crystal & space group & case & experiment & method & result \\
\hline
BaMnSb$_{2}$ & No. 44 & - & - & hybrid DFT (HSE06) & computed band gap 0.53 eV \\
PdPtAu & No. 63 & - & - & DFT (r2SCAN) & occupied Au d-band center -4.03 eV \\
Na2Ti2As2O & I4/mmm & double counting: fixed, kelvin: 600 & - & PBEsol+DMFT at 600 K with a fixed double counting, paramagnetic & gap in the paramagnetic DMFT spectral function 0.0 eV; mass renormalisation factor within DMFT 1.5; coefficient of the T-linear electronic heat capacity per formula unit in DMFT 14.5 mJ/(mol K²); largest long-time local moment (z component, paramagnetic DMFT) 0.4 Bohr magnetons; largest DMFT instantaneous on-site magnetic moment (z component) 1.52 Bohr magnetons \\
CdNiO$_{3}$ & No. 148 & - & - & DFT (r2SCAN) & E$_{form}$ -1.04 eV atom⁻¹ \\
CsCl-type osmium monosilicide & - & - & - & r²SCAN+rVV10 & magnetic moment 0.00 Bohr magnetons per atom \\
PbVO(BO$_{3}$) & No. 62 & - & - & DFT (r2SCAN) & volume 12.6 Å³/atom \\
KZnSb & P4/nmm & - & - & DFT-PBE & density 4.21 g/cc; decomposition energy (negative if stable) 43 meV/atom; cohesive energy of the solid 1.92 eV atom⁻¹; total density of states (TDOS) at E$_{F}$ 0.18 per eV per atom \\
BaHgCrF$_{4}$ & No. 119 & - & - & r²SCAN+U & volume 18.9 Å³/atom \\
Ca$_{2}$(CO$_{3}$)F$_{2}$ & No. 40 & - & - & DFT-PBE & computed band gap 4.72 eV \\
Cs$_{2}$Ni$_{3}$S$_{4}$ & No. 69 & - & - & DFT (r2SCAN) & volume 24.5 Å³/atom \\
MnB$_{2}$O$_{4}$ & No. 82 & - & - & r²SCAN+U, quasi-harmonic to first order & directionally averaged coefficient of linear thermal expansion α$_{L}$ at 300 K from r2SCAN+U 4.7 ppm/K; mean α$_{L}$ (r²SCAN+U, 300–1000 K) 6.8 ppm/K; r2SCAN+U Grüneisen parameter γ at 300 K 0.95 \\
Au$_{6}$SeS$_{3}$ & No. 1 & - & - & r²SCAN+D4 & E$_{form}$ -0.05 eV atom⁻¹ \\
CsZnPO4 & Pna21 & - & - & DD-r²SCANH with spin-orbit coupling & computed band gap 8.29 eV \\
RuOCl$_{2}$ & No. 71 & - & - & a test of r²SCAN+rVV10's magnetic order (no splitting calculated) & mean altermagnetic spin-splitting energy calculated with the HSE06 hybrid functional 0.000 eV \\
titanium(II) oxide (TiO) & No. 221 & - & TiO (phase not stated): formation enthalpy = -520 kJ/mol & r²SCAN+U & E$_{form}$ -2.48 eV atom⁻¹ \\
lithium metaborate (LiBO$_{2}$) & No. 36 & - & LiBO2 (P21/c): volume = 9.26 Å³/atom (diffraction) & hybrid DFT (HSE06) & volume 6.9 Å³/atom \\